DFT results

r2SCAN gives Ga7P2As2Sb3 (I-4m2) a volume per atom of 24 Å³/atom. r2SCAN gives GaAl6P4As3 (R3m) a volume per atom of 21 Å³/atom. SevenNet-0 (machine-learned potential) gives ordered Mg0.25Cd0.5Zn0.25Te (R3m) a volume per atom of 34 Å³/atom. PBEsol predicts that the yttrium zirconium lead antimonide Y2Zr2PbSb (Imma) has a volume per atom of 25 Å³/atom. PET-MAD-S 1.6 (machine-learned potential) predicts that the thallium calcium fluoride Tl2CaF4 (I4/mmm) has a volume per atom of 19 Å³/atom. HSE06 gives ordered Mg0.2Hg0.8S0.8Se0.2 (R3m) (-0.8% isotropic strain within the (0001) plane) a volume per atom of 26 Å³/atom. PBEsol predicts that the strontium platinum oxide SrPtO3 (Imma) (+1% isotropic strain within the (100) plane) has a volume per atom of 12 Å³/atom. r2SCAN gives ordered Zn0.5Mg0.5 (R-3m) a volume per atom of 18 Å³/atom. MS0 gives the francium strontium fluoride FrSr2F5 (I4/mmm) a volume per atom of 21 Å³/atom. PBEsol gives Cs2HgSiSe4 (I-4) a volume per atom of 33 Å³/atom. SCAN+rVV10 predicts that Al2Ga2N3P (Cm) has a volume per atom of 13 Å³/atom. Measurements on YTi2Ga4 (I4/mmm) find a volume of 17.65 Å³/atom (diffraction). AM05 predicts that YTi2Ga4 intermetallic (I4/mmm) has a volume per atom of 17 Å³/atom. r2SCAN predicts that Ta2V2CN3 (P3m1) has a volume per atom of 10 Å³/atom. PET-OMat-S (machine-learned potential) predicts that BaRh2Cd intermetallic (R-3m) has a volume per atom of 27 Å³/atom. HSE06+D3(BJ) predicts that Na2PtIBr5 (P1) has a volume per atom of 28 Å³/atom. HSE06 gives HfTaPt4 intermetallic (Cmmm) a volume per atom of 17 Å³/atom. r2SCAN predicts that BeSnPAs (Cc) has a volume per atom of 21 Å³/atom. Measurements on MgTiO3 (R-3) find a volume of 10.25 Å³/atom (diffraction). r2SCAN predicts that LiNbO3-type magnesium titanate (R3c) has a volume per atom of 10 Å³/atom. LDA gives the tin platinum sulfide SnPtS4 (P3m1) (1/1 SL) a volume per atom of 20 Å³/atom. r2SCAN+SOC gives Sr2NiAuN (P4/mmm) a volume per atom of 21 Å³/atom. Experimentally, unstrained V (Im-3m) has a volume of 13.85 Å³/atom (diffraction). MEAM (force field) gives vanadium (Im-3m) (under uniaxial strain of +1.5% in the [111] direction) a volume per atom of 14 Å³/atom. r2SCAN predicts that Ag2Hf2NbPO10 (C2) has a volume per atom of 14 Å³/atom. PBEsol gives the lead tin sulfide Pb2SnS3 (Immm) (+1% isotropic strain within the (010) plane) a volume per atom of 25 Å³/atom. Measurements on CoSi2 (Fm-3m) find a volume of 12.87 Å³/atom (diffraction). HISS gives fluorite-type cobalt disilicide (Fm-3m) a volume per atom of 12 Å³/atom. r2SCAN gives the scandium nitride Sc3N2 (P-3m1) (+1.5% isotropic strain within the (0001) plane) a volume per atom of 14 Å³/atom. PBEsol gives MgSnSbBi (R3m) a volume per atom of 36 Å³/atom. SCAN+rVV10 predicts that ordered SnSe0.5S1.5 (R-3m) (+2.4% isotropic strain within the (0001) plane) has a volume per atom of 25 Å³/atom. vdW-DF3-opt2 predicts that the barium cadmium tin oxide BaCdSnO4 (Pmc2_1) has a volume per atom of 15 Å³/atom. Experiment gives unstrained CaSO4 (Cmcm) a volume of 12.73 Å³/atom (diffraction). LDA predicts that anhydrite (calcium sulfate) (Cmcm) (under uniaxial strain of -0.8% in the [100] direction) has a volume per atom of 12 Å³/atom. PBEsol gives the strontium magnesium germanide Sr3MgGe2 (Pn-3m) a volume per atom of 33 Å³/atom. MACE-MPA-0+D3(BJ) (machine-learned potential) gives the mercury gallium oxide Hg2Ga2O5 (R3m) a volume per atom of 13 Å³/atom. PET-OMAD-S (machine-learned potential) predicts that K4AuBr2Cl (P2/m) has a volume per atom of 34 Å³/atom.